First-principles data

Rb₃NbSe₃Te (R3m), neutral Rb self-interstitial (Rbᵢ), supercell of 32 atoms; r2SCAN; calculated widest band gap in the vicinity of the Fermi level 1.890 eV; calculated energy gap between occupied and unoccupied states 0.000 eV
Ti2V2CrC5 (R3m), neutral V-on-Cr antisite, 40-atom cell; r2SCAN; electronic DOS in a window of about ±0.4 eV centered on the Fermi energy 0.380 states/eV per atom; spin polarisation of the electronic states near the Fermi level 9.87 %; total spin moment per cell 6.068 μB; largest atomic spin magnetic moment 1.947 μB
zinc metasilicate (Pnc2), (010) surface, 10.8 Å thin film; r2SCAN; γ_surf 0.93 J/m²
wurtzite GaP (P63mc); r2SCAN; cell length a 3.842 Å; lattice constant c 6.337 Å [observed: GaP (P63mc): a = 3.842, c = 6.335 Å (nanostructure, synchrotron X-ray diffraction)]
CaRuFeP₂ (I4̄m2), neutral P monovacancy (V_P), supercell of 25 atoms; r2SCAN (remark: doubtful); electronic DOS in a window of about ±0.4 eV centered on the Fermi energy 0.475 states/eV per atom; spin polarisation of the electronic states near the Fermi level -7.16 %; total spin moment per cell 2.887 μB; largest atomic spin magnetic moment 2.076 μB
Zr₃Ni₂Si₄ (C2/m), neutral Si monovacancy (V_Si) (3-fold site), 27-atom host supercell, chemical potentials taken from the elemental phases; rMS-RPBEl (remark: doubtful: it includes the strain energy of another functional's geometry); ΔE_f 2.24 eV
In₆GaP₃As₄ (R3m); HSE06; calculated widest band gap in the vicinity of the Fermi level 0.672 eV; calculated energy gap between occupied and unoccupied states 0.672 eV
Cd₂GeAs₄ (Pnma), Zn-for-Cd substitution (Zn_Cd), 1-in-8 replacement; HSEsol; calculated widest band gap in the vicinity of the Fermi level 0.661 eV; calculated energy gap between occupied and unoccupied states 0.661 eV